Simulation summary

RbI (Fm-3m), on the lattice of RbBr by DFT (PBE) (remark: without LO-TO splitting) → highest phonon wavenumber at q = 0 (without LO–TO splitting) 100 cm⁻¹ [experiment: RbI (Fm-3m): highest zone-centre phonon = 76 cm⁻¹ (film, far-infrared transmission)]